Benchmark for RbH2PO4 (P21/m)

Volume. Measurements give 13.58 Å³/atom (diffraction). Calculations give 12.81 Å³/atom with r²SCAN+D4, 13.08 Å³/atom with r2SCAN, 13.34 Å³/atom with AM05, 14.21 Å³/atom with MACE-MPA-0 (machine-learned potential) and 14.13 Å³/atom with PBE.